Computed values

Within PET-OMat-S (machine-learned potential), orthorhombic ErTiC₄ (#47) (remark: without LO-TO splitting) is found to have a highest optical phonon frequency at Γ of 1023 1/cm.

tetragonal Li₂TiMoO₆ (#123) was studied in CHGNet 0.3.0 (machine-learned potential) (remark: without LO-TO splitting), where its highest optical phonon frequency at Γ equals 760 1/cm.

Within MACE-MPA-0 (machine-learned potential), monoclinic Cu₂P₂Se₇ (#12) (remark: without LO-TO splitting) is found to have a highest optical phonon frequency at Γ of 283 1/cm.

rhombohedral IrCo₃GeSi₃ (#146) was studied in PBEsol (remark: without LO-TO splitting), where its highest optical phonon frequency at Γ equals 409 1/cm.

Within PET-MAD-S 1.6 (machine-learned potential), rhombohedral Na₄PtPdF₁₂ (#166) (remark: without LO-TO splitting) is found to have a highest optical phonon frequency at Γ of 663 1/cm.

Within PET-OMat-S (machine-learned potential), TiTaGe2Si2 (F222) (remark: without LO-TO splitting) is found to have a highest optical phonon frequency at Γ of 360 1/cm.

Within r2SCAN, aluminum nitride (+3.6% biaxial strain in the (0001) plane) (remark: without LO-TO splitting) is found to have a highest optical phonon frequency at Γ of 716 1/cm. Measurements on AlN (F-43m) find a highest zone-centre phonon of 646 cm⁻¹ (film, infrared spectroscopic ellipsometry).

fct iron platinum was studied in PBEsol (remark: without LO-TO splitting), where its highest optical phonon frequency at Γ equals 239 1/cm.

HfZr2In (Fm-3m) was studied in PET-OMat-S (machine-learned potential) (remark: without LO-TO splitting), where its highest optical phonon frequency at Γ equals 166 1/cm.

Within PET-OMat-S (machine-learned potential), trigonal TaSi₂C₂Sn (#156) (remark: without LO-TO splitting) is found to have a highest optical phonon frequency at Γ of 838 1/cm.

1T-hafnium diselenide (+3% biaxial strain in the (0001) plane, other dimensions held) was studied in LDA (remark: without LO-TO splitting), where its highest optical phonon frequency at Γ equals 205 1/cm.

rhombohedral BaSrNCl (#160) was studied in SevenNet-l3i5 (machine-learned potential) (remark: without LO-TO splitting), where its highest optical phonon frequency at Γ equals 347 1/cm.

PbSnO3 (Amm2) (+1.5% biaxial strain in the (010) plane) was studied in LDA (remark: without LO-TO splitting), where its highest optical phonon frequency at Γ equals 626 1/cm.

Within SevenNet-l3i5 (machine-learned potential), rhombohedral ordered Ga₀.₅Al₀.₅Sb (#160) (-0.75% uniaxial strain along [0001]) (remark: without LO-TO splitting) is found to have a highest optical phonon frequency at Γ of 266 1/cm.

Within PET-MAD-S 1.6 (machine-learned potential), monoclinic In₂GaAl₂N₅ (#8) (remark: without LO-TO splitting) is found to have a highest optical phonon frequency at Γ of 747 1/cm.

NbNi4Sn (F-43m) was studied in PET-OMat-S (machine-learned potential) (remark: without LO-TO splitting), where its highest optical phonon frequency at Γ equals 370 1/cm.

Within SevenNet-l3i5 (machine-learned potential), ScInSi2O7 (C2) (remark: without LO-TO splitting) is found to have a highest optical phonon frequency at Γ of 1102 1/cm.

rhombohedral ZnCdGaAl₃O₈ (#160) (+1.5% biaxial strain in the (0001) plane, other dimensions held) was studied in r2SCAN (remark: without LO-TO splitting), where its highest optical phonon frequency at Γ equals 789 1/cm.

Within MACE-MPA-0+D3(BJ) (machine-learned potential), rhombohedral BiSb₃Si₄O₁₄ (#166) (remark: without LO-TO splitting) is found to have a highest optical phonon frequency at Γ of 701 1/cm.

Within PBEsol, ZrGeN2 (P4/mmm) (remark: without LO-TO splitting) is found to have a highest optical phonon frequency at Γ of 457 1/cm.

cubic Y₃TlZnP₄ (#215) was studied in SevenNet-0 (machine-learned potential) (remark: without LO-TO splitting), where its highest optical phonon frequency at Γ equals 292 1/cm.

rhombohedral scandium aluminate (#167) was studied in MACE-MPA-0 (machine-learned potential) (remark: without LO-TO splitting), where its highest optical phonon frequency at Γ equals 732 1/cm.

Hg3S2Se (P3m1) was studied in r2SCAN (remark: without LO-TO splitting), where its highest optical phonon frequency at Γ equals 270 1/cm.

A sheet of AgBiCl4 (on the lattice of NaBiCl4) was studied in PBEsol (remark: without LO-TO splitting), where its highest optical phonon frequency at Γ equals 240 1/cm.